Computed values

crystal & space group & system & theory & computed band gap [eV] & experiment \\
\hline
WSSe & P$\bar{3}$m1 & (0001) biaxial strain, ε = +2% & PBE+D3(BJ) & 0.18 & WSSe (P3m1): optical gap = 1.84 eV (film, 1 layer, photoluminescence band centre) \\